DFT results

Crystal	Space group	Case	measured	Method	Result
Fe2P-type Pd₂Ge	-	lead-for-palladium substitution (11-fold site), doped with 16.7% lead	-	r2SCAN	lattice parameter a 6.731 Å; c 3.825 Å; mean distance between the dopant and its 11 nearest neighbours 2.993 Å; relative change in mean atomic volume 11.81 %
CaTi2O4	Cmcm	P substituting for Ti, 12.5% P	-	r2SCAN	lattice parameter a 3.068 Å; unit-cell parameter b 9.845 Å; c 10.15 Å; mean distance between the dopant and its 6 nearest neighbours 2.140 Å; relative change in mean atomic volume 2.504 %
gamma-GaSe	R3m	Ag substituting for Ga (site 1 of 2), 1 in 14	-	r²SCAN+D3(BJ)	lattice parameter a 3.803 Å; c 23.54 Å; mean distance between the dopant and its 4 nearest neighbours 2.553 Å; relative change in mean atomic volume 0.187 %
wurtz-stannite CdCu₂SiS₄	-	calcium-for-cadmium substitution, 1/4 substitution	-	r2SCAN	lattice parameter a 7.754 Å; unit-cell parameter b 6.402 Å; c 6.226 Å; mean distance between the dopant and its 4 nearest neighbours 2.704 Å; relative change in mean atomic volume 1.071 %
V₂TaSi₆	C222	niobium-for-tantalum substitution, 1/4 substitution	-	r2SCAN	lattice parameter a 4.652 Å; unit-cell parameter b 7.983 Å; c 6.405 Å; mean distance between the dopant and its 10 nearest neighbours 2.637 Å; relative change in mean atomic volume 0.081 %
BiCd₂YO₆	R3	-	-	r2SCAN	lattice parameter a 5.688 Å; c 14.89 Å
Y6Ge2SbSe3	P-1	-	-	r2SCAN	lattice parameter a 4.173 Å; unit-cell parameter b 8.363 Å; c 9.329 Å
La3Au2	Fmmm	-	-	r2SCAN	lattice parameter a 5.385 Å; unit-cell parameter b 5.387 Å; c 19.86 Å; mass per unit volume 9.344 g/cm^3; mean nearest-neighbor separation 3.234 Å; average bond length from Au to its 8 closest atoms 3.255 Å
Ni13Cu3	Amm2	Co substituting for Ni (site 2 of 7), 1 in 26	-	r2SCAN	lattice parameter a 6.987 Å; unit-cell parameter b 6.968 Å; c 7.017 Å; mean distance between the dopant and its 12 nearest neighbours 2.467 Å; relative change in mean atomic volume 0.081 %
Cu₂CaSi	P6₃/mmc	platinum-for-copper substitution, 1/16 substitution	-	r2SCAN	lattice parameter a 4.079 Å; c 9.926 Å; mean distance between the dopant and its 6 nearest neighbours 2.514 Å; relative change in mean atomic volume 0.860 %
SrZnF4	I41/a	-	a = 5.448, c = 11.657 Å (diffraction)	HSE06	lattice parameter a 5.493 Å; c 11.75 Å; mass per unit volume 4.291 g/cm^3; mean nearest-neighbor separation 2.028 Å; shortest interatomic contact 1.935 Å
CuHgF5	C2/m	Al substituting for Hg, 1 in 4	-	r2SCAN	lattice parameter a 7.400 Å; unit-cell parameter b 7.933 Å; c 3.757 Å; mean distance between the dopant and its 6 nearest neighbours 1.839 Å; relative change in mean atomic volume -5.553 %
SnIr₄Sr₂Sb₃	P-4m2	-	-	r2SCAN	lattice parameter a 4.487 Å; c 10.90 Å
Mg₂GeSi₂O₈	C2/m	-	-	r2SCAN	lattice parameter a 12.12 Å; unit-cell parameter b 2.945 Å; c 9.327 Å; mass per unit volume 3.743 g/cm^3; mean nearest-neighbor separation 1.709 Å; cell angle beta (conventional cell) 125.5 deg
InFeF3	Pm-3m	Cr substituting for Fe, 1 in 7	-	PBEsol	lattice parameter a 4.131 Å; mean distance between the dopant and its 6 nearest neighbours 1.941 Å; relative change in mean atomic volume -0.094 %
Pb6SnTe7	P1	-	-	r2SCAN	lattice parameter a 10.43 Å; unit-cell parameter b 10.33 Å; c 10.34 Å
VTi₃Zr₂C₆	P4/mmm	niobium-for-titanium substitution (site 2 of 2), 1/12 substitution	-	r2SCAN	lattice parameter a 3.163 Å; c 13.26 Å; mean distance between the dopant and its 6 nearest neighbours 2.254 Å; relative change in mean atomic volume 0.371 %
Al₃Ta₄	P6/mmm	vanadium-for-tantalum substitution (8-fold site), 1/16 substitution	-	r2SCAN	lattice parameter a 5.108 Å; c 5.073 Å; mean distance between the dopant and its 8 nearest neighbours 2.743 Å; relative change in mean atomic volume -1.045 %
LaZr4Se8	R-3m	-	-	r2SCAN	lattice parameter a 7.592 Å; c 21.25 Å
antiperovskite InLa₃N	-	-	a = 5.129 Å (powder X-ray diffraction), density = 6.821 g/cm³ (cubic, calculated from X-ray lattice parameter)	PBEsol	lattice parameter a 5.064 Å; mass per unit volume 6.975 g/cm^3; mean nearest-neighbor separation 2.742 Å; average bond length from N to its 6 closest atoms 2.532 Å
Co3GaAl3	R-3m	Zn substituting for Ga, 1 in 4	-	PBEsol	lattice parameter a 7.946 Å; c 4.875 Å; mean distance between the dopant and its 6 nearest neighbours 2.454 Å; relative change in mean atomic volume -0.116 %
Fe3Al	Fm-3m	As substituting for Fe (next to 8 Fe), 1 in 24	-	PBEsol	lattice parameter a 5.659 Å; mean distance between the dopant and its 8 nearest neighbours 2.417 Å; relative change in mean atomic volume 0.036 %
rock-salt PbTe	Fm-3m	-	a = 6.46 Å (single crystal, 300 K)	r2SCAN	lattice parameter a 6.536 Å
Sn₃HfO₈	Immm	-	-	r2SCAN	lattice parameter a 6.416 Å; unit-cell parameter b 6.754 Å; c 6.777 Å